Ag$_{2}$SiSe$_{3}$ (No. 44), (010) surface / r2SCAN / surface energy per unit area 0.17 J/m^2
GaInTe$_{2}$ (No. 186) / HSE06 / calculated smallest valence-to-conduction band separation at the same k-point 0.86 eV / calculated E$_{gap}$ with SO coupling 0.76 eV
In$_{2}$SeS$_{2}$ (No. 160) / r2SCAN / formation enthalpy -0.72 eV/atom
τ-boride Ni$_{20}$Ti$_{3}$B$_{6}$, carbon interstitial / r2SCAN / C-induced change in net cell magnetic moment (one atom added) 0.00 Bohr magnetons
Hf2AgN (Cmcm) / r2SCAN / G-modulus 77 GPa / Young's modulus (Y) 198 GPa
elpasolite CrNaK$_{2}$F$_{6}$ / r2SCAN+U / calculated smallest valence-to-conduction band separation at the same k-point 4.15 eV
WNiO$_{4}$ (No. 13) / r2SCAN+U+rVV10 / highest magnetic moment on any atom 1.70 Bohr magnetons / magnetisation μ$_{0M}$ 0.00 T / E(lowest non-FM order) − E(FM) -8 meV per magnetic atom; vs experimental value: ordered moment 2.25 μB (for Ni, by neutron diffraction, on a single crystal)
SnPbGa$_{3}$Ti$_{10}$C$_{6}$ (No. 156) / PBEsol / incompressibility 141 GPa
Ir$_{3}$ThNaSi$_{3}$ (No. 129) / r2SCAN+rVV10 / cell volume per atom 17.8 Å3/atom
B-phase VO$_{2}$ / r2SCAN / cell volume per atom 11.3 Å3/atom; vs experimental value: volume 11.42 Å³/atom (diffraction)
CsCuMo2O8 (P-3) / r2SCAN+U / formation enthalpy -1.73 eV/atom
MnF$_{2}$ (No. 29) / r2SCAN+U / net magnetization 0.00 μB/atom
rhombohedral InSe / r2SCAN / formation enthalpy -0.68 eV/atom; vs experimental value: formation enthalpy -118 kJ/mol (at 298 K)
SnGa$_{2}$ZnN$_{4}$ (No. 31) / r2SCAN+rVV10 / formation enthalpy -0.41 eV/atom
ZrSrB$_{2}$S$_{6}$ (No. 148) / HSE06 / calculated energy band gap 2.57 eV
Zn$_{3}$Mg$_{4}$O$_{7}$ (No. 173) / HSE06 / calculated energy band gap 4.00 eV